Simulation summary

1. La₉Pt₇ in R3̄, No. 148: r²SCAN atomic volume 27.2 Å³/atom
2. LiZnVO₄ in P2₁, No. 4: r²SCAN atomic volume 12.6 Å³/atom
3. La₂ScSi₂ in P4/mbm, No. 127: r2SCAN+rVV10 atomic volume 25.4 Å³/atom
4. Ac2O3 in P-3m1: r2SCAN+rVV10 atomic volume 18.1 Å³/atom; vs observed: volume = 18.16 Å³/atom (diffraction)
5. Sr5Sn3TeBr14 in Imm2: r²SCAN atomic volume 31.6 Å³/atom
6. NaNbO₂ in P6₃/mmc, No. 194: r2SCAN+rVV10 atomic volume 10.8 Å³/atom; vs observed: volume = 11.01 Å³/atom (diffraction)
7. Na₂LiScH₆ in R3, No. 146: r²SCAN atomic volume 11.9 Å³/atom
8. CuInGe₂P₄ in Pc, No. 7: r²SCAN atomic volume 20.6 Å³/atom
9. TiMoP in P6̄2m, No. 189: r²SCAN atomic volume 14.3 Å³/atom
10. V₂B₃ in Cmcm, No. 63: r²SCAN atomic volume 8.2 Å³/atom; vs observed: volume = 8.41 Å³/atom (diffraction)
11. RbTlCl₂ in P4/mmm, No. 123: r2SCAN+rVV10 atomic volume 33.4 Å³/atom
12. HfZrTc in Cmcm, No. 63: r²SCAN atomic volume 19.2 Å³/atom
13. InTa2S4 in Pmm2: r²SCAN atomic volume 22.1 Å³/atom
14. SrBi₂Po₄ in R3̄m, No. 166: r2SCAN+rVV10 atomic volume 37.8 Å³/atom
15. Sc₂CuAl₃ in R3̄m, No. 166: PBEsol atomic volume 16.8 Å³/atom
16. Rb2H2TeSe in C2/m: r2SCAN+rVV10 atomic volume 27.1 Å³/atom
17. CsZnGa₆ in R3̄m, No. 166: r²SCAN atomic volume 23.2 Å³/atom
18. RbCuTe₂ in P4/nmm, No. 129: r2SCAN+rVV10 atomic volume 30.7 Å³/atom
19. Hf₂S in P6₃/mmc, No. 194: r²SCAN atomic volume 19.1 Å³/atom
20. PtSeS in R3m, No. 160: r2SCAN+rVV10 atomic volume 21.1 Å³/atom